We ran r²SCAN on VN (P6_3/mmc, no. 194) and found that its E_form is -1.25 eV/atom. In experiments on VN (B1, Fm-3m), the formation enthalpy is -217.3 kJ/mol.
When α-PbO2-type SnO2 (Pbcn) (-2.25% uniaxial strain along [100], other dimensions held) is calculated with GGA-PBEsol, the lowest zone-center optical phonon frequency (negative if imaginary) is 137.8 cm⁻¹, the average electronic part of the relative permittivity is 4.693 and the long-wavelength index of refraction (isotropic average) is 2.166. In the lab, unstrained SnO2 (P42/mnm) shows a refractive index of 1.997 (at 589 nm). In the lab, unstrained SnO2 (rutile, P42/mnm) shows an electronic permittivity of 4 (directional average).
When Ta3Zr2CrN6 (P3m1, no. 156) is calculated with LAK, the magnetization M is 0.22 μB/atom.
We ran r²SCAN on SrBi2TiO6 (P4/mmm, no. 123) and found that its E_form is -1.30 eV/atom.
We ran HSE06@PBE on ordered In0.5Ga0.5N (P3m1, no. 156) and found that its theoretical energy gap is 1.06 eV. In the lab, In0.5Ga0.5N (alloy, wurtzite, P63mc) shows a band gap of 1.75 eV (film, 295 K, optical absorption).
When HfZrVN3 (P3m1) is calculated with PET-OMat-S (machine-learned potential), the incompressibility is 233 GPa.
We ran rigid-ion Morse (force field) on alpha-LiAlO2 (+2.4% uniaxial strain along [1-100]) and found that its volume is 8.0 A^3/atom. Experimentally, unstrained LiAlO2 (P41212) has a volume of 10.43 Å³/atom (345 K, diffraction).
When Ba2SrTi3O9 (Pmm2, no. 25) is calculated with GGA-PBE (remark: doubtful), the hole effective mass (harmonic mean over directions) is 1.271 m0.
When cinnabar-type HgSe (P3_221, no. 154) is calculated with PBE+D3(BJ), the lowest zone-center optical phonon frequency (negative if imaginary) is 28.31 cm⁻¹.
When ordered Hf1.5Zr0.5N (Amm2, no. 38) (-1% biaxial strain in the (001) plane) is calculated with PET-OMAD-S (machine-learned potential), the volume is 15.0 A^3/atom.
We ran r²SCAN on IrCoAgAl (F-43m, no. 216) (on the lattice of IrCoNiAl) and found that its magnetization M is 0.37 μB/atom.
When CaCo2O4 (Pnma) is calculated with PET-OMat-S (machine-learned potential), the volume is 9.6 A^3/atom.